DFT results

We ran r²SCAN on hexagonal silver oxide and found that its average volume per atom is 14 Å³ per atom. Experiment gives Ag2O (Pn-3m) a volume of 17.98 Å³/atom (diffraction).
When SrNb2O5 (I41/amd, no. 141) is calculated with PBEsol, the ρ_calc is 5.98 g/cm3 and the total density of states (TDOS) at E_F is 0.26 per eV per atom.
We ran HSE06 on RhAsTe (P213, no. 198) and found that its computed smallest direct band-gap energy E_g,dir is 1.38 eV and its computed E_gap with SO coupling is 0.97 eV.
When Cs2ZnSiTe4 (Imm2, no. 44) is calculated with HSE06, the computed smallest direct band-gap energy E_g,dir is 2.13 eV.